Within HSE06+D3, Cl₂Hg₃O₂ (I2₁3) is found to have a calculated energy band gap of 2.25 eV.
Within DFT-HSE06, stannite-type silver zinc tin sulfide is found to have a calculated energy band gap of 1.35 eV.
BaPbSr (Pnma) was studied in DFT-HSE06, where its calculated energy band gap equals 0.46 eV.
Within r2SCAN+D4, Cl₄H₄NP (P1̄) is found to have a calculated energy band gap of 4.42 eV.
Within DD-r2SCANH with spin-orbit coupling, YSc(OH)6 (R-3) is found to have a calculated energy band gap of 8.83 eV.
Within DFT-r2SCAN, U3Rh4Ge4 (Cm) is found to have a calculated energy band gap of 0.00 eV.
Li5Ca2Zr3N7 (R3m) was studied in DFT-PBEsol, where its calculated energy band gap equals 0.19 eV.
N₂SiSr (P2₁/c) was studied in DFT-HSE06, where its calculated energy band gap equals 4.08 eV. In the lab, it shows a band gap of 4.2 eV (powder, diffuse reflectance).
Within DFT-HSE06, CaF₇Nb (Imma) is found to have a calculated energy band gap of 6.10 eV.
Within DFT-HSE06, Cu₂Ga₂S₅Zn (C2) is found to have a calculated energy band gap of 2.16 eV.
BrCs₂I₅Pd (Fmm2) was studied in DFT-HSE06, where its calculated energy band gap equals 0.93 eV.
N₃Ta₂V (P6̄2m) was studied in DFT-r2SCAN, where its calculated energy band gap equals 0.00 eV.
Within DFT-HSE06, Fe₃Sb₂Ti₂ (R3m) is found to have a calculated energy band gap of 0.00 eV.
AcBiI₅La (C2/m) was studied in DFT-HSE06, where its calculated energy band gap equals 1.22 eV.
ordered InTe₀.₅S₀.₅ (Pmmn) was studied in DFT-HSE06, where its calculated energy band gap equals 1.40 eV.
black orthorhombic cesium lead iodide was studied in DD-r2SCANH with spin-orbit coupling, where its calculated energy band gap equals 1.79 eV.
AuRb₃Se₂ (Ibam) was studied in DFT-PBE, where its calculated energy band gap equals 1.56 eV.
Within DFT-r2SCAN, CH₃PCl₃ (P1) is found to have a calculated energy band gap of 3.37 eV.
tetragonal CsPb2Cl5 (I4/mcm) was studied in DFT-PBE, where its calculated energy band gap equals 3.84 eV. When it is measured, the optical gap is 4.27 eV (tetragonal layered, optical absorption).
calcite-type gallium borate (R3̄c) was studied in DD-r2SCANH with spin-orbit coupling, where its calculated energy band gap equals 7.92 eV.
Within DFT-PBEsol, Li2La2Ti3O10 (I4/mmm) is found to have a calculated energy band gap of 2.13 eV. As measured, Li2La2Ti3O10 (I4/mmm) has a band gap of 3.64 eV (powder).
Within DFT-HSE06, Mg2NiH4 (Imm2) is found to have a calculated energy band gap of 0.95 eV. Experiment gives Mg2NiH4 (low-temperature monoclinic, C2/c) a band gap of 1.68 eV (powder, resistivity and reflection).
Within an optimally tuned hybrid with spin-orbit coupling, scheelite-type lead molybdate is found to have a calculated energy band gap of 3.98 eV.
Within DFT-HSE06, Ga₂I₆Zr (R3̄) is found to have a calculated energy band gap of 1.69 eV.
Within DFT-r2SCAN, Cl₂Na (C2/m) is found to have a calculated energy band gap of 2.81 eV.
Within DFT-HSE06, lead metavanadate (C2/m) is found to have a calculated energy band gap of 2.92 eV. Experiment gives PbV2O6 (Pnma) a band gap of 2.6 eV.
Within DFT-HSE06, Al₃N₅ZnZr (P3m1) is found to have a calculated energy band gap of 1.26 eV.
germanium diiodide (P6₃mc) was studied in DFT-HSE06, where its calculated energy band gap equals 2.59 eV. In experiments on GeI2 (P-3m1), the band gap is 2.59 eV (optical measurement).
HgIBr (Cmc21) was studied in DFT-HSE06, where its calculated energy band gap equals 2.90 eV. When HgIBr (alloy, Cmc21) is measured, the band gap is 2.7 eV (approximate absorption edge from UV-vis diffuse reflectance).
Within DFT-r2SCAN, Ca2Pt9B4 (P-3m1) is found to have a calculated energy band gap of 0.00 eV.
Within DFT-HSE06, Al₃B₂O₂₀P₅ (C2) is found to have a calculated energy band gap of 8.15 eV.
CsAuS3 (C2/c) was studied in DFT-HSE06, where its calculated energy band gap equals 1.62 eV.